Computed values

DFT-PBEsol gives rhombohedral lithium metaniobate [No. 161] (uniaxial strain ∥ [0001]: +1.2%) a V/N of 10.6 A^3/atom. Measurements on unstrained LiNbO3 (R3c) find a volume of 10.63 Å³/atom (293 K, diffraction). BEEF-vdW predicts that SrYAu2Zn2 [P-3m1] has a V/N of 23.9 A^3/atom. PET-OMat-S (machine-learned potential) gives the titanium bismuth sulfide TiBiS$_2$ [No. 187] a V/N of 22.0 A^3/atom. DFT-PBEsol gives Cr2WRh9 [P-3m1] a V/N of 13.4 A^3/atom. DFT-HSE06 gives ordered BaS$_{0.5}$Te$_{0.5}$ [No. 166] a V/N of 37.9 A^3/atom. DFT-PBEsol predicts that ordered Ba$_4$GeAs$_{0.5}$P$_{0.5}$ [No. 139] has a V/N of 38.9 A^3/atom. rev-vdW-DF2 gives B2 YZn [No. 221] a V/N of 22.6 A^3/atom. Experimentally, YZn (Pm-3m) has a volume of 22.90 Å³/atom (diffraction). DFT-r2SCAN predicts that ordered Rb$_{0.25}$K$_{0.5}$Na$_{0.25}$Br [No. 10] (+3% (001) biaxial strain) has a V/N of 36.2 A^3/atom. DFT-HSE06 gives CaF2-type nickel disilicide (+3.6% (111) biaxial strain) a V/N of 13.7 A^3/atom. Experiment gives unstrained NiSi2 (Fm-3m) a volume of 13.17 Å³/atom (diffraction). r2SCAN0+SOC gives PbPtWO6 [P312] a V/N of 14.0 A^3/atom. r2SCAN+rVV10 gives W$_2$Cu intermetallic [No. 164] a V/N of 14.5 A^3/atom. DFT-PBEsol predicts that Pd2Si3 [P63/mmc] (+2.4% uniaxial strain along [0001]) has a V/N of 15.7 A^3/atom.